Computed values

Crystal, Symmetry, System, expt., Method, Result
orthorhombic Mo2C, -, -, "a = 4.731 Å (powder XRD, on the paper's own axes)", DFT (r2SCAN), lattice constant a 4.731 Å; lattice constant b 6.056 Å; lattice constant c 5.214 Å
SrLa4, I4/mmm, -, -, DFT (r2SCAN), lattice constant a 3.820 Å; lattice constant c 27.72 Å; density 5.283 g/cm³; mean distance to the nearest neighbour 3.689 Å; shortest distance between two atoms 3.656 Å
BaNi2Ge, P63/mmc, "Sn substituting for Ge, 1 in 8", -, DFT (r2SCAN), lattice constant a 4.166 Å; lattice constant c 11.10 Å; mean distance from the doped site to its 6 nearest neighbours 2.511 Å; change in volume per atom 1.746 %
VMoPd, P4/nmm, -, -, DFT (r2SCAN), lattice constant a 3.115 Å; lattice constant c 9.035 Å; density 9.598 g/cm³; mean distance to the nearest neighbour 2.616 Å; mean distance from V to its 14 nearest neighbours 2.834 Å
Cs2LiIrBr6, P-3m1, -, -, hybrid DFT (HSE06), lattice constant a 7.664 Å; lattice constant c 6.529 Å; density 4.722 g/cm³; mean distance to the nearest neighbour 2.779 Å; shortest distance between two atoms 2.502 Å
BaMg2Au2, I4/mmm, "Li atom occupying an Au lattice site, 1 of 10 replaced", -, DFT (r2SCAN), lattice constant a 4.477 Å; lattice constant c 12.75 Å; mean distance from the doped site to its 5 nearest neighbours 2.985 Å; change in volume per atom 1.205 %
RuCoAg2, P-3m1, "Mg atom occupying an Ag lattice site (next to 9 Ag and 3 Ru), Mg doping level: 25%", -, DFT (r2SCAN), lattice constant a 2.754 Å; lattice constant c 18.12 Å; mean distance from the doped site to its 12 nearest neighbours 2.777 Å; change in volume per atom -0.215 %
Ge2Si2C, Imm2, -, -, DFT (r2SCAN), lattice constant a 3.602 Å; lattice constant b 3.633 Å; lattice constant c 25.93 Å; density 4.177 g/cm³; mean distance to the nearest neighbour 2.170 Å; shortest distance between two atoms 2.036 Å
Li3CeSb2, P-3m1, "Hg substituting for Li (7-fold site), 1 in 27", -, DFT-PBEsol, lattice constant a 4.550 Å; lattice constant c 7.245 Å; mean distance from the doped site to its 7 nearest neighbours 2.946 Å; change in volume per atom 0.617 %
SrCaGa4O8, Imm2, -, -, hybrid DFT (HSE06), lattice constant a 8.094 Å; lattice constant b 9.132 Å; lattice constant c 5.160 Å
MgCdGe2P4, I-4, "Zn atom occupying a Cd lattice site, 1 of 5 replaced", -, DFT (r2SCAN), lattice constant a 5.721 Å; lattice constant c 10.74 Å; mean distance from the doped site to its 4 nearest neighbours 2.415 Å; change in volume per atom -1.136 %
AgSn2Bi, Cmcm, -, -, DFT-PBEsol, lattice constant a 4.194 Å; lattice constant b 11.10 Å; lattice constant c 8.592 Å; density 9.201 g/cm³; mean distance to the nearest neighbour 2.975 Å; shortest distance between two atoms 2.930 Å
Ca3Cu2O4Br2, I4/mmm, "Cl substituting for Br, 25% Cl", -, r²SCAN+D3(BJ), lattice constant a 3.827 Å; lattice constant c 22.99 Å; mean distance from the doped site to its 5 nearest neighbours 2.926 Å; change in volume per atom -1.996 %
Sn3Ge6Si, Cm, "Sb atom occupying a Ge lattice site (site 2 of 6), 1 of 18 replaced", -, DFT (r2SCAN), lattice constant a 13.94 Å; lattice constant b 4.250 Å; lattice constant c 10.31 Å; mean distance from the doped site to its 4 nearest neighbours 2.675 Å; change in volume per atom 2.470 %
Sr2H3NO6, P-62m, "Si substituting for N, 16.7% Si", -, DFT (r2SCAN), lattice constant a 6.606 Å; lattice constant c 3.589 Å; mean distance from the doped site to its 3 nearest neighbours 1.558 Å; change in volume per atom 1.230 %
La5Ag2In, I4/mcm, -, -, DFT (r2SCAN), lattice constant a 8.580 Å; lattice constant c 13.63 Å
Al7PAs6, Cm, -, -, DFT (r2SCAN), lattice constant a 13.25 Å; lattice constant b 3.994 Å; lattice constant c 11.98 Å
cubic Hf3N4, I-43d, -, a = 6.701 Å (powder X-ray diffraction), DFT (r2SCAN), lattice constant a 6.706 Å
SrNi2Sb2, P4/nmm, -, -, DFT (r2SCAN), lattice constant a 4.498 Å; lattice constant c 10.21 Å
DyCd2, P6/mmm, -, -, DFT-PBEsol, lattice constant a 4.920 Å; lattice constant c 3.373 Å; density 9.095 g/cm³; mean distance to the nearest neighbour 2.995 Å; shortest distance between two atoms 2.841 Å
YPdBC, -, "(100)-oriented slab, slab thickness of about 9 Å, surface indexed in the ordered cell", -, DFT-PBEsol, lattice constant a 3.708 Å; lattice constant b 7.712 Å; mean distance to the nearest neighbour 1.880 Å; height between the outermost atoms 7.603 Å
MgSc2InN, P4/mmm, "O atom occupying a N lattice site, 1 of 8 replaced", -, DFT (r2SCAN), lattice constant a 4.447 Å; lattice constant c 4.352 Å; mean distance from the doped site to its 6 nearest neighbours 2.243 Å; change in volume per atom -0.053 %
Sn2Mo2S7Te, Cm, "Nb atom occupying a Mo lattice site, 1 of 6 replaced", -, DFT (r2SCAN), lattice constant a 12.96 Å; lattice constant b 6.991 Å; lattice constant c 7.541 Å; mean distance from the doped site to its 7 nearest neighbours 2.648 Å; change in volume per atom 0.877 %
RbAlF2Cl2, P4/mmm, -, -, DFT (r2SCAN), lattice constant a 3.694 Å; lattice constant c 8.399 Å; density 3.207 g/cm³; mean distance to the nearest neighbour 2.228 Å; mean distance from Al to its 4 nearest neighbours 1.847 Å
Nb2MoSe2Te4, P3m1, -, -, rVV10, lattice constant a 3.585 Å; lattice constant c 21.39 Å
CaAuZn2, -, "(010) film, about 10 Å thick (on the ordered crystal's own axes)", -, DFT-PBEsol, lattice constant a 4.491 Å; lattice constant b 6.784 Å; mean distance to the nearest neighbour 2.659 Å; height between the outermost atoms 8.191 Å
Fr2LiYAt6, Fm-3m, -, -, DFT (r2SCAN), lattice constant a 12.40 Å
Ag2SbF8, C2/m, -, -, DFT (r2SCAN), lattice constant a 10.04 Å; lattice constant b 7.646 Å; lattice constant c 4.389 Å; density 4.838 g/cm³; mean distance to the nearest neighbour 2.004 Å; β of the conventional cell 94.19 °
Ti6Co7Al16, Fm-3m, "Rh substituting for Co (site 1 of 2), 1 in 7", -, DFT-PBEsol, lattice constant a 11.72 Å; mean distance from the doped site to its 8 nearest neighbours 2.466 Å; change in volume per atom 1.526 %
LuAgTe2, P-3m1, -, "LuAgTe2 (trigonal, CuScS2 type, P3m1): density 8.06 g/cm³ (X-ray)", hybrid DFT (HSE06), lattice constant a 4.309 Å; lattice constant c 7.024 Å; density 7.911 g/cm³; mean distance to the nearest neighbour 3.043 Å; shortest distance between two atoms 3.041 Å
Ga4Al3P7, R3, "O atom occupying a P lattice site (site 3 of 3), 1 of 21 replaced", -, DFT (r2SCAN), lattice constant a 10.16 Å; lattice constant c 9.397 Å; mean distance from the doped site to its 4 nearest neighbours 2.133 Å; change in volume per atom -1.918 %
InSiTe3, P-31m, "Sn substituting for In, 1 in 6", -, r²SCAN+D3(BJ), lattice constant a 7.085 Å; lattice constant c 7.203 Å; mean distance from the doped site to its 6 nearest neighbours 3.070 Å; change in volume per atom 0.203 %